Simulation summary

Calculations on In2Al2P3As in R3m (on the lattice of In2Ga2P3As) with HSE yield a theoretical band-gap energy of 1.50 eV.
Calculations on CoCs2S2F in P-3m1 (+2.25% uniaxial strain along [0001]) with HSE yield a theoretical band-gap energy of 2.27 eV.
With r²SCAN+rVV10+SOC, we obtain for Sc2PbS4 in R-3m a theoretical band-gap energy of 1.13 eV.
Calculations on B2 RuAl in Pm-3m (+1% biaxial strain in the (110) plane, other dimensions held) with HSE yield a theoretical band-gap energy of 0.00 eV. In the lab, unstrained RuAl (Pm-3m) shows a band gap of 0 eV (metallic, no gap).